Q: What does DFT-PBEsol give for WC-type NbN (space group P-6m2)?
A: The density of electronic states g(E) within roughly 0.2 eV on either side of the Fermi level is 0.125 states/eV per atom, the intraband plasma frequency ω_p (isotropic average) is 1.653 eV, the ab-plane unscreened plasma frequency is 1.764 eV, the ⟨ρλ⟩ (orientational average) is 57.04 10⁻¹⁶ Ω m², the resistivity–mean free path product in the basal plane is 51.03 10⁻¹⁶ Ω m² and the product of resistivity and electron mean free path along the c direction is 74.64 10⁻¹⁶ Ω m².
In the lab, NbN (Fm-3m) shows a plasma energy of 8.89 eV (film, Drude-Lorentz fit to a published dielectric function) and a plasma energy of 7.17 eV (film, 295 K, Drude-Lorentz fit to published optical spectra).

Task: estimate the vdW-DF3-opt1 result for tetragonal copper zinc zirconium selenide Cu₂ZnZrSe₄ (space group I4̄2m, no. 121) (remark: doubtful: it includes the strain energy of another functional's geometry).
Answer: ΔH_f -0.59 eV/atom

Task: estimate the DFT-PBEsol result for tetragonal silver mercury indium selenide AgHg₂InSe₄ (space group I4̄2m, no. 121) (ε_biax = -2% in the (001) plane).
Answer: strain-induced change in total energy 2.756 meV/atom and mean biaxial stress (tension positive) -0.799 GPa

Q: What does DFT-r2SCAN give for orthorhombic Ti₅Pd intermetallic (space group Cmmm, no. 65) (+3% strain applied along the [100] axis)?
A: The theoretical band gap is 0.00 eV.